We ran PBEsol on Ba2FeTeO6 [Fm-3m] and found that its volume is 13.6 Å³ per atom.
We ran PET-MAD-S 1.6 (machine-learned potential) on NaNbN2 [R-3m] ((0001) plane strained biaxially by +1%) and found that its volume is 12.1 Å³ per atom.
When ordered AlSe0.5S0.5 [P-6m2] (P-6m2-type order, 33% pairs of dissimilar atoms) is calculated with r2SCAN+D3(BJ), the volume is 23.2 Å³ per atom.
We ran vdW-DF2 on WMoO2S2 [P-6m2] and found that its volume is 15.8 Å³ per atom.
We ran PET-OMat-S (machine-learned potential) on Ni3Ag3Al2 [Pmm2] ((001) plane strained biaxially by +2%) and found that its volume is 14.4 Å³ per atom.
We ran PBE on MnFe2Co8Ni [Cmm2] ((001) plane strained biaxially by -3.6%) and found that its volume is 10.8 Å³ per atom.
When La2NiZnSb4 [P-4m2] (at 4 gigapascals) is calculated with MACE-MPA-0 (machine-learned potential), the volume is 24.0 Å³ per atom.
In the lab, unstrained K2S3 (Cmc21) shows a volume of 27.08 Å³/atom (diffraction). We ran PBEsol on K2S3 [Cmc21] ((001) plane strained biaxially by -1.5%) and found that its volume is 25.7 Å³ per atom.
When CoRuAl [F-43m] is calculated with PBEsol, the volume is 15.0 Å³ per atom.
When D022 TiAl3 [I4/mmm] (-1.6% uniaxial strain along [110]) is calculated with PET-OMat-S (machine-learned potential), the volume is 15.6 Å³ per atom.
When Ti2VMoSi8 [C222] is calculated with LDA, the volume is 13.1 Å³ per atom.
When inverse spinel MgGa2O4 [Imma] (+0.75% uniaxial strain along [001]) is calculated with GFN1-xTB (tight binding), the volume is 10.6 Å³ per atom.
When CoAl3 [P4/mmm] ((001) plane strained biaxially by +0.8%) is calculated with r2SCAN+rVV10, the volume is 13.8 Å³ per atom.
We ran PET-MAD-S 1.6 (machine-learned potential) on defect chalcopyrite HgGa2Se4 ((110) plane strained biaxially by -1%) and found that its volume is 25.8 Å³ per atom.
We ran RPBE on Na6PBi [P-6m2] (+1.5% biaxial strain in the (0001) plane) and found that its volume is 29.8 Å³ per atom.
When YGe2TaO6 [Fm-3m] is calculated with LDA, the volume is 13.5 Å³ per atom.